Computed values

C14 ScFe2 (space group P63/mmc, no. 194), FM / DFT (PBEsol) / magnetic moment per atom: 0.80 μB/atom [lab value: ScFe2 (P63/mmc): net moment = 0.773 μB/atom (at 4 K, from magnetisation isotherms, on a powder)]
cubic perovskite SrZrO3 / RPBE / V/N: 14.8 Å3/atom [lab value: SrZrO3 (Pnma): volume = 13.79 Å³/atom (diffraction)]
HfTi2Nb2N5 (space group R3m, no. 160), -1% [11-20] uniaxial strain / r2SCAN meta-GGA / V/N: 10.4 Å3/atom
Li3As (space group P63/mmc, no. 194) / DFT (PBE) / formation energy: -0.72 eV per atom [lab value: formation enthalpy = -0.881 eV/atom]